First-principles data

DFT (PBEsol) predicts that ScRhPt2 (P4/mmm) (+2% uniaxial strain along [100]) has a cell volume per atom of 15.2 Å³/atom.

DFT (r2SCAN) gives ScZnCoGa (F-43m, no. 216) a cell volume per atom of 14.3 Å³/atom.

hybrid DFT (HSE06) predicts that TaNbAg (P4/nmm, no. 129) has a cell volume per atom of 17.7 Å³/atom.

DFT (r2SCAN) gives Pt2Zn2Ga (P-3m1, no. 164) a cell volume per atom of 16.2 Å³/atom.

hybrid DFT (HSE06) predicts that TaNb2Rh3 (P4/mmm) has a cell volume per atom of 15.4 Å³/atom.

rev-vdW-DF2 predicts that ScHfSnN (P-3m1, no. 164) has a cell volume per atom of 16.7 Å³/atom.

hybrid DFT (HSE06) predicts that CsTlCaBrI3 (Imm2, no. 44) has a cell volume per atom of 46.5 Å³/atom.

DFT (PBEsol) gives CaZnSn (P63/mmc, no. 194) a cell volume per atom of 23.7 Å³/atom. Experimentally, CaZnSn (P63mc) has a volume of 23.86 Å³/atom (diffraction).

hybrid DFT (HSE06) gives MnFeCoSn (Pmmm, no. 47) (remark: doubtful: it relaxed to a cell whose proportions differ from the given one's by over 8%) a cell volume per atom of 15.5 Å³/atom.

DFT-LDA gives In2Al2PAs3 (P-4m2, no. 115) a cell volume per atom of 24.0 Å³/atom.

hybrid DFT (HSE06) gives NiSn2 (Fm-3m, no. 225) a cell volume per atom of 19.9 Å³/atom.

PET-OMat-S (machine-learned potential) predicts that V2Mn3 (Fmmm, no. 69) has a cell volume per atom of 11.7 Å³/atom.

MACE-MPA-0 (machine-learned potential) gives Ta3Mn2Fe (P4/mmm, no. 123) a cell volume per atom of 14.3 Å³/atom.

DFT-LDA gives SrCaMgGa (F-43m, no. 216) a cell volume per atom of 27.2 Å³/atom.

PET-OMat-S (machine-learned potential) gives Pt3Zn (Fmmm, no. 69) a cell volume per atom of 15.2 Å³/atom. Experimentally, Pt3Zn (Pm-3m) has a volume of 14.75 Å³/atom (diffraction).

SevenNet-0 (machine-learned potential) gives B20 RuGe (P213) a cell volume per atom of 14.7 Å³/atom.

MACE-MPA-0 (machine-learned potential) gives TiCuB (Cmcm, no. 63) a cell volume per atom of 10.9 Å³/atom.

DFT (PBEsol) predicts that rock-salt CaO (Fm-3m) (-3% biaxial strain in the (111) plane) has a cell volume per atom of 13.0 Å³/atom. When unstrained CaO (Fm-3m) is measured, the volume is 13.91 Å³/atom (diffraction).

hybrid DFT (HSE06) gives IrSn (Cmcm, no. 63) a cell volume per atom of 19.2 Å³/atom. Experiment gives IrSn (P63/mmc) a volume of 19.05 Å³/atom (diffraction).

r²SCAN0 predicts that Al4N3P (Pm) has a cell volume per atom of 12.3 Å³/atom.

GFN1-xTB (tight binding) predicts that 3R graphite (carbon) (pressurized to 1 GPa) has a cell volume per atom of 8.2 Å³/atom. As measured, C (R-3m) at ambient pressure has a volume of 8.74 Å³/atom (diffraction).

HISS predicts that NbPd2Cu (P4/mmm, no. 123) (remark: doubtful: it relaxed to a cell whose proportions differ from the given one's by over 8%) has a cell volume per atom of 15.2 Å³/atom.

DFT (PBEsol) predicts that La6As3P (Cm, no. 8) (uniaxial strain ε = +0.5% along [100]) has a cell volume per atom of 32.1 Å³/atom.

DFT (r2SCAN) gives ScY2Ga2N5 (R3m, no. 160) a cell volume per atom of 14.7 Å³/atom.

hybrid DFT (HSE06) gives MgZn4Te4S (I-4, no. 82) a cell volume per atom of 27.8 Å³/atom.

PET-MAD-S 1.6 (machine-learned potential) gives Ba5SnS6 (C2/m, no. 12) a cell volume per atom of 31.6 Å³/atom.

vdW-DF-cx gives Mo2IrSi3 (P4/mmm, no. 123) (biaxial ε∥ = +1%, (110) plane) a cell volume per atom of 13.8 Å³/atom.

DFT (r2SCAN) predicts that KAg2SbSe4 (I-42m, no. 121) has a cell volume per atom of 28.9 Å³/atom.

MS2 gives Pb3GeO8 (R-3) a cell volume per atom of 11.8 Å³/atom.

DFT (PBEsol) predicts that TaPO5 (P4/nmm) (at 10 GPa) has a cell volume per atom of 11.2 Å³/atom. As measured, TaPO5 (P21/c) at ambient pressure has a volume of 14.08 Å³/atom (diffraction).

DFT-LDA gives AgInCl4 (I-4, no. 82) (pressurized to 3 GPa) a cell volume per atom of 22.6 Å³/atom.

DFT-LDA predicts that NaLiRb2S2 (C2) has a cell volume per atom of 27.2 Å³/atom.